Computed values

Cr3FeB2 in Fdd2, #43 by DFT-PBE → average volume per atom 9 Å³ per atom
U3NbSb5 in P63/mcm by r2SCAN+rVV10 → crystal density 10.35 g/cm3, atomization energy per atom 4.88 eV atom⁻¹, density of states at the Fermi level 0.69 per eV per atom
cubic K2PtI6 by r2SCAN+rVV10 → average volume per atom 38 Å³ per atom [lab value: K2PtI6 (P4/mnc): volume 37.90 Å³/atom (diffraction)]
Pa2Ru2Sn in I4/mmm, #139 by DFT-r2SCAN → crystal density 11.71 g/cm3, energy above the convex hull of competing phases 210 meV/atom, atomization energy per atom 6.14 eV atom⁻¹, density of states at the Fermi level 0.72 per eV per atom
InCrF6 in R-3 by r2SCAN+U → average volume per atom 13 Å³ per atom
2H-WS2 in P63/mmc by r2SCAN+D4 → crystal density 7.53 g/cm3, energy above the convex hull of competing phases -921 meV/atom [lab value: density 7.6 g/cm³]
CsInI3 in Pnma, #62 by r2SCAN+rVV10 → magnetic moment per atom 0.0 μB/atom
TiTa2GaC2 in P63/mmc, no spin by DFT-PBE → formation energy per atom -0.7 eV atom⁻¹
1T-VCl2 in P-3m1 by r2SCAN+rVV10 → average volume per atom 21 Å³ per atom
Cu4TiSe4 in P-43m by DFT-r2SCAN → crystal density 5.80 g/cm3, energy above the convex hull of competing phases 6 meV/atom, atomization energy per atom 3.95 eV atom⁻¹
Li2ZnSiSe4 in Pc, #7 by DFT-r2SCAN → electronic part of the relative permittivity at the r²SCAN level 5.04
Cs2YF6 in Fm-3m, #225 by DFT-r2SCAN → crystal density 3.92 g/cm3, energy above the convex hull of competing phases 183 meV/atom, atomization energy per atom 4.35 eV atom⁻¹, density of states at the Fermi level 1.36 per eV per atom
CoPt3O4 in C2/m by r2SCAN+U → shear elastic modulus 58 GPa, Young's modulus E 157 GPa
Th3Fe4Ge4 in I4/mmm, #139 by DFT-r2SCAN → max. atomic moment 2.90 μ_B, μ_0M 0.00 T, spin polarization ratio at the Fermi energy (absolute value) 0.0 %, energy advantage of parallel spin alignment over the best alternative arrangement -12 meV per magnetic atom
Pa5Bi3 in P63/mcm, #193 by r2SCAN+rVV10 → max. atomic moment 1.09 μ_B, μ_0M 0.36 T, spin polarization ratio at the Fermi energy (absolute value) 33 %, energy advantage of parallel spin alignment over the best alternative arrangement 17 meV per magnetic atom
Na2UF6 in Immm by DFT-r2SCAN → crystal density 5.31 g/cm3, energy above the convex hull of competing phases 9 meV/atom, atomization energy per atom 5.05 eV atom⁻¹ [lab value: density 5.06 g/cm³ (γ, orthorhombic, X-ray diffraction)]